DFT results

We ran r²SCAN on substitutional mercury on the gold site in Sr₂AuGa₄Ge₃ [No. 115] (1 in 4) and found that its a-axis lattice constant is 4.650 Å, its cell length c is 10.11 Å, its average distance from the impurity site to the 4 nearest atoms is 2.731 Å and its ΔV_atom/V_atom is 0.658 %. When neutral hydrogen in an interstitial position in CaZrN₂ [No. 166] (28-atom cell, from the pure elements) is calculated with r²SCAN, the formation enthalpy is 0.82 eV. We ran MGGAC on neutral interstitial titanium in Ba₂TiNbO₆ [No. 225] (40-atom cell) and found that its near-Fermi-level density of states (DOS, window half-width ≈ 0.4 eV) is 0.233 states/eV per atom. We ran GGA-PBEsol on TiVO3 [R3c] (remark: not the ground state) and found that its calculated VBM–CBM gap is 0.00 eV. When a neutral missing molybdenum atom (site 2 of 2) in W₃Mo₄ [No. 139] (35-atom cell) is calculated with r²SCAN, the mean radial displacement of the defect's first coordination shell (positive outward) is -0.018 Å and the largest atomic shift in the host crystal is 0.028 Å. When a (001) slab of Cs₂IrOCl₅ [No. 63] (17.3 Å film) is calculated with HSE06, the calculated VBM–CBM gap is 2.62 eV. When Ta₅WSn₂ [No. 115] is calculated with r²SCAN, the near-Fermi-level density of states (DOS, window half-width ≈ 0.4 eV) is 0.801 states/eV per atom and the mixing energy relative to W₃Sn and Ta₃Sn in the Pm-3n structure is -42.29 meV/atom. We ran LDA on ordered Ba₀.₂₅Ca₀.₇₅MgBi₂ [No. 107] and found that its calculated VBM–CBM gap is 0.00 eV. When Zr₅Ru₄Cu [No. 123] is calculated with r²SCAN, the near-Fermi-level density of states (DOS, window half-width ≈ 0.2 eV) is 0.433 states/eV per atom. We ran r²SCAN on Nb₈RhCo₂Sb₄ [No. 121] and found that its near-Fermi-level density of states (DOS, window half-width ≈ 0.4 eV) is 0.731 states/eV per atom. When Cu₃Nb₂O₈ [No. 2] is calculated with TASK (remark: not the ground state), the maximum site-projected spin moment is 0.656 μB. Measurements on it find an ordered moment of 0.89 μB (for Cu, the larger of two copper sites' moments, at 1.6 K, by neutron diffraction, on a powder). We ran HSE06 on the (11-20) surface of MoN2 [P-6m2] (11.5 Å film) and found that its calculated VBM–CBM gap is 0.00 eV.